Calculated properties

HgBrF [Pnma] was studied in HSEsol, where its net spin moment equals 0.00 μB/atom. Experiment gives SrCuO2 (Cmcm) an optical gap of 1.42 eV (roughly, for light polarised along the Cu–O chains, at 300 K, by optical absorption and photoreflectance, on a single crystal). Within r2SCAN meta-GGA, SrCuO₂ [Cmcm, orthorhombic] is found to have a calculated Eg (direct) of 1.14 eV. Li4MgNiSn2 [R3m] was studied in r2SCAN meta-GGA, where its calculated band gap Eg equals 0.00 eV. Within r2SCAN+rVV10, RbBiMgMnO₆ [P312, trigonal] is found to have a shear elastic modulus of 28 GPa and a Young's modulus of 73 GPa. Mn₂PN₄ [Fd3̄m, cubic] was studied in r2SCAN meta-GGA, where its max. atomic moment equals 2.19 Bohr magnetons, its magnetization equals 0.97 T, its magnitude of the spin polarization at the Fermi level equals 82 % and its FM stabilisation energy against the most favourable competing order equals 24 meV per magnetic atom. Within DFT (PBE), Ca₂PtSi [Cmcm, orthorhombic] is found to have a net spin moment of 0.00 μB/atom. Within r2SCAN meta-GGA, Sr3IrN [Pnma] is found to have a net spin moment of 0.00 μB/atom. Within r2SCAN meta-GGA, Li₂BaMn₂As₃ [P4̄m2, tetragonal] is found to have a volume per atom of 21.4 Å3/atom. Within r2SCAN+U, Ba₅LaNi₂O₁₀ [Fmm2, orthorhombic] is found to have a formation enthalpy of -2.43 eV per atom. GaNbO4 [Pnc2] was studied in r2SCAN meta-GGA, where its formation enthalpy equals -2.54 eV per atom. Na2CoSiO4 [Pc] was studied in DFT (PBE), where its net spin moment equals 0.00 μB/atom. KIr2As2 [I4/mmm] was studied in r2SCAN meta-GGA, where its calculated band gap Eg equals 0.00 eV. Within r2SCAN meta-GGA, W₂FeNiSi₂ [Cmcm, orthorhombic] is found to have a volume per atom of 12.2 Å3/atom. Within r2SCAN meta-GGA, Li₂HgO₂ [I4/mmm, tetragonal] is found to have a net spin moment of 0.00 μB/atom. Within HSE06 hybrid DFT, double perovskite NaBa₂OsO₆ is found to have a calculated Eg (direct) of 0.88 eV and a density of 6.81 g cm⁻³. Within r2SCAN meta-GGA, SrRh2Ge2 [I4/mmm] is found to have a volume per atom of 19.1 Å3/atom.